First-principles data

Nb2Ga3Al3 in P-4m2, #115, neutral gallium monovacancy (site 3 of 3), 32-atom supercell by WC => calculated energy gap between occupied and unoccupied states 0.000 eV
Ta2PdC in R-3m, #166 by r2SCAN meta-GGA => lattice parameter along the a axis 3.081 angstrom, c-axis length 20.69 angstrom
Li2ZrO3 in Cmmm, #65, (100)-oriented surface, 6.3 Å thick by HSE06 hybrid DFT => calculated energy band gap 3.4 eV; vs expt.: bulk Li2ZrO3 (C2/c): smallest direct gap 5.5 eV (powder, UV-vis diffuse reflectance)
VSe2H, neutral selenium monovacancy in a sheet, 48-atom supercell by vdW-DF-cx => conduction band minimum below the vacuum level 4.9 eV
BaSrLa2V2O8 in Amm2, #38 by r2SCAN meta-GGA => avg. distance from Ba to its 9 NNs 2.733 angstrom
Ti4AgZn in P4/mmm, #123 by r2SCAN meta-GGA => bulk modulus B 122 GPa
BaSrAg2Zn2 in P-3m1, neutral Zn vacancy, 24-atom cell by optB88-vdW => DOS within ~0.4 eV of EF 0.636 states/eV per atom
Be2HgZnSeTe3 in Pmm2 by DFT (PBEsol) (remark: doubtful) => static dielectric constant ε0 13
HfNi2Si2 in P4/nmm, #129 by vdW-DF2 (remark: doubtful: it includes the strain energy of another functional's geometry) => formation energy from the elements -0.4 eV/atom
Rb2CdNiF6 in Fm-3m, #225 by PBEsol+DMFT (remark: not the ground state) => largest paramagnetic-state d-shell local moment at long times 1.928 μ_B, largest instantaneous d-shell magnetic moment 1.946 μ_B
HfNbN2 in Pbcm, #57, neutral hafnium monovacancy, 32-atom supercell by r2SCAN+SOC => DOS within ~0.4 eV of EF 0.322 states/eV per atom
Hf3C2Sb in P63/mmc, #194, neutral hafnium monovacancy (3-fold site), 48-atom supercell by r2SCAN+D3(BJ)+SOC => DOS within ~0.4 eV of EF 0.321 states/eV per atom
SrPtH4 in Immm, Ag substituting for Pt, 1 in 6 by PET-OMat-S (machine-learned potential) => ΔE_sub 2.8 eV
Ti2Ir2Au in P4/mbm, #127, neutral native iridium interstitial, 30-atom supercell by r2SCAN meta-GGA => largest host-atom relaxation distance 1.743 angstrom
Ca2MoO5 in C2, #5, (100)-oriented surface, 4.3 Å thick by r2SCAN meta-GGA => surface formation energy 1.4 J m-2
Co2NiAl3 in P3m1, #156, neutral antisite cobalt on the nickel sublattice, 54-atom supercell by r2SCAN meta-GGA => average outward relaxation of the first-neighbor shell around the defect -0.005 angstrom